We ran r2SCAN+rVV10 on double perovskite La2FeCrO6 in P21/c, No. 14 and found that its calculated minimum direct band gap is 1.26 eV.
We ran HSE on Rb2NbHO3 in I4mm, No. 107 and found that its calculated minimum direct band gap is 3.13 eV, its density is 4.42 g cm⁻³ and its ΔE vs. competing phases is 17 meV/atom.
We ran HSE on W3O4Cl8 in P1, No. 1 and found that its calculated minimum direct band gap is 1.39 eV.
When RbAcSn2O6 in P4/mmm, No. 123 is calculated with r2SCANh, the calculated minimum direct band gap is 3.20 eV and the density is 7.81 g cm⁻³.
We ran r2SCAN+U on Mn2OBr2 in I4/mmm and found that its calculated minimum direct band gap is 3.25 eV.
When Ba2Cu2MgS4 in Fddd, No. 70 is calculated with HSE, the calculated minimum direct band gap is 0.34 eV.
When SnO2 in Imm2 is calculated with HSE, the calculated minimum direct band gap is 1.49 eV and the density is 6.72 g cm⁻³. In the lab, SnO2 (P42/mnm) shows a band gap of 3.47 eV (298 K). In the lab, SnO2 (cassiterite, P42/mnm) shows a density of 6.99 g/cm³ (pure material).
We ran HSE on Li2CeSe3 in Cmmm, No. 65 and found that its calculated minimum direct band gap is 1.65 eV.
We ran HSE on HgIBr in Cm, No. 8 and found that its calculated minimum direct band gap is 3.02 eV. Measurements on HgIBr (alloy, Cmc21) find a band gap of 2.7 eV (approximate absorption edge from UV-vis diffuse reflectance).
When Be2NH in R-3m, No. 166 is calculated with HSE, the calculated minimum direct band gap is 5.79 eV.
We ran HSE on LiMgF3 in R3c, No. 161 and found that its calculated minimum direct band gap is 10.12 eV.
We ran HSE on Sn(IO3)4 in P-1, No. 2 and found that its calculated minimum direct band gap is 4.39 eV. In the lab, it shows a band gap of 3.96 eV.